First-principles data

In$_{3}$BSb$_{4}$ (I$\bar{4}$2m) / PBEsol / volume: 29.5 Å³ per atom
L21 VGaFe$_{2}$ / PBEsol+DMFT / largest lasting moment of a d shell in the paramagnet: 0.074 μB / largest instantaneous moment of a d shell: 1.739 μB
chalcopyrite AgGaS2 (I-42d) / r2SCAN (remark: doubtful: two programs disagree under PBEsol) / calculated band gap: 1.57 eV; vs experiment: band gap = 2.7 eV (77 K, photoluminescence excitation)
Ni$_{5}$Hf (Cmmm) / HSE06 / calculated band gap: 0.00 eV
MoYN$_{3}$ (Ama2), +1.5% isotropic strain within the (010) plane / WC / calculated band gap: 0.92 eV
Co$_{2}$Gd$_{2}$Si$_{5}$Ge (Amm2) / HSE06 / calculated band gap: 0.00 eV
Hg$_{5}$S$_{2}$Se$_{2}$Te (R3m) / AM05 / formation energy: -0.16 eV per atom
GaCsS$_{2}$ (R$\bar{3}$m) / r2SCAN (remark: without LO-TO splitting) / highest zone-center phonon: 312 cm⁻¹
BeZn4Se3Te2 (Imm2) / PBEsol / lowest optical phonon at the zone centre (negative if imaginary): 46.09 cm⁻¹
CoIrZrMg (F$\bar{4}$3m), +1.5% isotropic strain within the (110) plane / MACE-MPA-0 (machine-learned potential) (remark: without LO-TO splitting) / highest zone-center phonon: 304 cm⁻¹
Al$_{3}$InP$_{2}$Sb$_{2}$ (Cm), +1% isotropic strain within the (001) plane / RS-DDH / calculated band gap: 1.55 eV
Al$_{5}$P$_{2}$AsBi$_{2}$ (C2) / r2SCAN (remark: without LO-TO splitting) / highest zone-center phonon: 409 cm⁻¹
FeAuO$_{2}$ (R$\bar{3}$m) / r2SCAN / density: 9.536 g/cm³ / mean distance to the nearest neighbour: 2.042 Å / lattice constant a: 3.048 Å / lattice constant c: 18.49 Å / mean distance from the Fe site to its 6 nearest neighbours: 2.038 Å
ordered Sn$_{0.5}$Ge$_{0.25}$Si$_{0.25}$ (Pmm2), -2.25% axial strain in the [010] direction / SevenNet-0 (machine-learned potential) / volume: 28.2 Å³ per atom
ZrS$_{3}$ (zirconium trisulfide) (P2$_{1}$/m), +2% axial strain in the [100] direction / HSE06+D3 / volume: 21.4 Å³ per atom
MgTlInSnS4 (I222) / r2SCAN / electron effective mass: 0.32 electron masses
PbHf$_{3}$Ba$_{4}$O$_{12}$ (P4/mmm) / HSE06 / calculated band gap: 2.09 eV
TiHfN$_{2}$O (I4mm) / r2SCAN / volume: 15.7 Å³ per atom
Pd$_{4}$NbHf (Pmmm), fixed TaNbPd$_{4}$ cell / HSE06 / density of states within about 0.2 eV of the Fermi level: 0.485 states/eV per atom
MgY3GaSi (I4/mmm) / HSE06 / bulk modulus: 60 GPa
AlPd (P2$_{1}$3) / LDA (remark: doubtful) / density of states within about 0.2 eV of the Fermi level: 0.242 states/eV per atom
1T-VS2 (P-3m1), +2.4% uniaxial strain along [11-20] / r2SCAN+D3(BJ)+SOC / magnetic moment: 0.33 μB per atom
ScIn2N3 (P3m1) / LAK / calculated smallest direct gap: 1.322 eV
MgZn3S2Se2 (R3m) / HSE06 / formation energy: -1.03 eV per atom